{"compound": "ScNi intermetallic", "space_group": "No. 221", "method": "DFT (r2SCAN)", "atomic volume [A^3/atom]": 15.6, "measured": "volume 15.94 Å³/atom (diffraction)"}
{"compound": "Ti4PtAg", "space_group": "Cmmm", "method": "r2SCAN+rVV10", "atomic volume [A^3/atom]": 16.2}
{"compound": "Ti₄CoPd intermetallic", "space_group": "No. 123", "method": "hybrid DFT (HSE06)", "atomic volume [A^3/atom]": 15.3}
{"compound": "MgHfAg₄ intermetallic", "space_group": "No. 65", "method": "PET-OMAD-S (machine-learned potential)", "atomic volume [A^3/atom]": 17.6}
{"compound": "Zn2PBr", "space_group": "I-42d", "system": "-1.5% uniaxial strain along [001]", "method": "DFT (r2SCAN)", "atomic volume [A^3/atom]": 23.4}
{"compound": "vanadium disulfide (VS₂)", "space_group": "No. 205", "method": "MACE-MPA-0 (machine-learned potential)", "atomic volume [A^3/atom]": 16.1}
{"compound": "Ti₂ZrSnS₈ (titanium zirconium tin sulfide)", "space_group": "No. 8", "method": "HSE06+D3(BJ)", "atomic volume [A^3/atom]": 20.1}
{"compound": "orthorhombic LaYO3", "space_group": "Pnma", "system": "-2.4% biaxial strain in the (001) plane", "method": "PET-OMAD-S (machine-learned potential)", "atomic volume [A^3/atom]": 14.8}